Formula	Space group	Case	Theory	Volume per atom [A^3/atom]	experiment
La2Ti2O5S	P4/mmm	-	MACE-MPA-0 (machine-learned potential)	14	-
SnSi3Ge4	P-43m	(111) in-plane biaxial strain of -2.25%	GFN1-xTB (tight binding)	23	-
cubic SrTiO3	Pm-3m	at 5 GPa	PBEsol	12	SrTiO3 (Pm-3m) at ambient pressure: volume 11.85 Å³/atom (diffraction)
CuPt-ordered GaInSb2	R3m	(0001) in-plane biaxial strain of -1.2%	TPSS	32	-
Ga3AsSb2	I-4m2	under uniaxial strain of -1.2% in the [001] direction	PBEsol	26	-
Ti-W-Ni compound TiWNi2	P4/mmm	-	PBEsol	13	-
Si5Ge7	Cm	at 1 GPa	Tersoff (force field)	21	-
Bi4AsO4I	C2/m	-	r2SCAN	20	-
TaLi2SbO6	R3	-	CHGNet 0.3.0+D3(BJ) (machine-learned potential)	11	-
MgHf2O5 (magnesium hafnium oxide)	Cmcm	under uniaxial strain of -2.4% in the [010] direction	PBEsol	13	-
SnZn2GeO6	C2/m	under uniaxial strain of +1% in the [001] direction	r2SCAN	11	-
Ag-Cd compound Ag2Cd	I4/mmm	(001) in-plane biaxial strain of +1.5%	vdW-DF-cx	18	-
delafossite CuInO2	R-3m	+2.25% biaxial strain in the (11-20) plane	PBEsol	14	unstrained CuInO2 (R-3m): volume 13.60 Å³/atom (diffraction)
YHfC2	R-3m	-	PET-MAD-S 1.6 (machine-learned potential)	14	-
NbHfSi2C4	P3m1	under uniaxial strain of +0.75% in the [0001] direction	PET-MAD-S 1.6 (machine-learned potential)	13	-
Mn2Ni2W2O9 (manganese nickel tungsten oxide)	P-3c1	-	PBE+U	12	-
InAlN2 (indium aluminum nitride)	P3m1	under uniaxial strain of -1.5% in the [0001] direction	PET-OMat-S (machine-learned potential)	13	-
In4AlN5 (indium aluminum nitride)	R3m	-	MACE-MPA-0 (machine-learned potential)	15	-
gallium(III) telluride (Ga2Te3)	Cc	-	AM05	32	-
CsPbSnI5 (cesium lead tin iodide)	Fmmm	-	revPBE+D3(BJ)	40	-
Fe-Co compound Fe4Co	Fmmm	-	PBEsol	11	-
KCo2Se2	I4/mmm	-	PBEsol	19	-
aluminum chloride (AlCl3)	C2/m	(001) in-plane biaxial strain of -2%	PBE+D3(BJ)	21	unstrained AlCl3 (C2/m): volume 22.09 Å³/atom (diffraction)
MgCu2SiS4	P-3m1	-	PBE	19	MgCu2SiS4 (Pmn21): volume 18.83 Å³/atom (293 K, diffraction)